Computed values

rock-salt tin monotelluride | PBEsol | average volume per atom 30.9 Å³ per atom [experiment: volume 31.55 Å³/atom (diffraction)]
WTa2N3 in #174 | PET-OMAD-S (machine-learned potential) | average volume per atom 11.0 Å³ per atom
diamond-cubic germanium | PBEsol | average volume per atom 22.8 Å³ per atom [experiment: volume 22.63 Å³/atom (298 K, diffraction)]
high-pressure hexagonal lithium carbonate | PBE | average volume per atom 8.4 Å³ per atom [experiment: Li2CO3 (C2/c): volume 9.73 Å³/atom (diffraction)]
BiCu in #194, +3.6% uniaxial deformation along [1-100] | PBEsol | average volume per atom 21.0 Å³ per atom
Ti2NiRu in #123 | PBE | average volume per atom 14.1 Å³ per atom
Ta2O5 in Pmm2 | r²SCAN | average volume per atom 12.5 Å³ per atom [experiment: Ta2O5 (Pmmm): volume 12.73 Å³/atom (diffraction)]
Ga8Se5S3 in #8, (100)-plane biaxial strain: -2.4% | r²SCAN+D3(BJ) | average volume per atom 22.5 Å³ per atom
TiWTa2O8 in #6 | CHGNet 0.3.0 (machine-learned potential) (remark: doubtful: it relaxed to a cell whose proportions differ from the given one's by over 8%) | average volume per atom 12.1 Å³ per atom
GaAl2 in P-3m1 | PBEsol | average volume per atom 16.7 Å³ per atom
brookite titania, (010)-plane biaxial strain: -0.8% | PBE | average volume per atom 10.9 Å³ per atom [experiment: unstrained TiO2 (Pbca): volume 10.72 Å³/atom (diffraction)]
MoTi in #166 | SevenNet-0 (machine-learned potential) (remark: doubtful: it relaxed to a cell whose proportions differ from the given one's by over 8%) | average volume per atom 16.7 Å³ per atom
W2TiReS8 in P3m1 | PBE+D3(BJ) | average volume per atom 17.5 Å³ per atom
ZnMgO2 in #166, (0001)-plane biaxial strain: +1% | rigid-ion Morse (force field) | average volume per atom 9.4 Å³ per atom
Zr2HfSiO8 in #8 | r²SCAN | average volume per atom 12.8 Å³ per atom
InBSb2 in #156, at a pressure of 6 GPa | SevenNet-l3i5 (machine-learned potential) | average volume per atom 21.6 Å³ per atom